Computed values

rhombohedral B4C (R-3m, #166) was studied in SCAN, where its lattice parameter a equals 5.620 Å and its cell parameter along the c axis equals 12.048 Å. Experimentally, it has a = 5.6, c = 12.12 Å.
bcc Cr was studied in optB88-vdW, where its polycrystalline shear modulus G equals 124 GPa, its E_iso equals 308 GPa, its ν_iso equals 0.242, its elastic stiffness c11 equals 451 GPa, its elastic stiffness c12 equals 72.5 GPa and its elastic stiffness c13 equals 72.5 GPa. In experiments on Cr (Im-3m), the shear modulus is 115.2 GPa (polycrystal, 293 K), the Young's modulus is 279 GPa (300 K, bulk), the Poisson's ratio is 0.21 (293 K), the C11 is 350 GPa (bcc, single crystal, 298 K) and the C12 is 67.8 GPa (bcc, single crystal, 298 K).
Within r2SCANh, bixbyite-type Tm2S3 (remark: 4f levels left out) is found to have a calculated bandgap of 3.22 eV. Measurements on Tm2S3 (cubic) find a band gap of 2.43 eV.
Within DFT (r2SCAN), GdNi (Cmcm) is found to have a formation energy of -0.31 eV atom⁻¹. In the lab, it shows a formation enthalpy of -60 kJ/mol (298 K, high temperature calorimetry).
Within HSE06+D3, cubic perovskite RbCaF3 is found to have a mean atomic volume of 17.3 Å^3/atom. As measured, RbCaF3 (Pm-3m) has a volume of 17.56 Å³/atom (diffraction).
SrSn2Se4 (Fdd2) was studied in HSEsol (remark: it relaxed far from the starting structure), where its formation energy equals -0.92 eV atom⁻¹.
Within BEEF-vdW, Ni2TaAl (Fm-3m, #225) is found to have a lattice parameter a of 6.002 Å. In the lab, it shows a = 5.96 Å.
Within DFT-PBEsol, Ba-I is found to have a polycrystalline shear modulus G of 6.24 GPa, an E_iso of 15.3 GPa, a ν_iso of 0.225, an elastic stiffness c11 of 12.6 GPa, an elastic stiffness c12 of 7.6 GPa and an elastic stiffness c13 of 7.6 GPa. In experiments on Ba (Im-3m), the shear modulus is 4.86 GPa (A2, 298 K), the Young's modulus is 12.9 GPa (bcc), the Poisson's ratio is 0.28 (bcc), the C11 is 12.6 GPa (single crystal) and the C12 is 8 GPa (single crystal).
perovskite KCoF3 (Pm-3m) was studied in revTPSS, where its Co spin moment equals 2.52 μ_B. When it is measured, the ordered moment is 3.33 μB (powder, for Co, neutron diffraction).
rutile MnF2 (P42/mnm, #136) (after r2SCAN+U structural relaxation) was studied in LC-ωPBE, where its calculated direct gap Eg^dir equals 10.40 eV. Experiment gives it a band gap of 9.0 eV (rutile).
CsSmCdSe3 (Cmcm, #63) was studied in DFT-PBE, where its lattice parameter a equals 4.363 Å, its unit-cell parameter b equals 16.366 Å and its cell parameter along the c axis equals 11.357 Å. Experiment gives CsSmCdSe3 (Cmcm) a = 4.3, b = 15.779, c = 11.201 Å (153 K, diffraction, on the paper's own axes).
Within HSE06+D3, claudetite (As2O3) is found to have a mean atomic volume of 15.2 Å^3/atom. In the lab, it shows a volume of 15.30 Å³/atom (diffraction).
monoclinic NiP2 (C2/c) (on the r2SCAN structure) was studied in HISS, where its calculated direct gap Eg^dir equals 2.00 eV. As measured, NiP2 (C2/c) has an optical gap of 0.73 eV (298 K).
Within MS2, h-TbInO3 is found to have a mean atomic volume of 14.0 Å^3/atom. Experimentally, it has a volume of 14.14 Å³/atom (273 K, diffraction).
Ta5Ge3 (I4/mcm, #140) was studied in r2SCANh, where its formation energy equals -0.47 eV atom⁻¹.
ilmenite (FeTiO3) was studied in optB88-vdW, where its lattice parameter a equals 5.069 Å and its cell parameter along the c axis equals 13.999 Å. Experiment gives FeTiO3 (R-3) a = 5.09, c = 14.06 Å (E2_2).